Q: What does HSE06+D3 give for CeAl2 in Fd-3m?
A: The volume is 21 Å³/atom.
In experiments on it, the volume is 21.74 Å³/atom (diffraction).

Q: What does r2SCAN+rVV10 give for Tl6SeI4 in P4/mnc?
A: The ΔEf is -0.7 eV/atom.
In experiments on Tl6SeI4 (P4/mnc), the formation enthalpy is -609.7 kJ/mol, or -0.5745 eV/atom (298 K, EMF).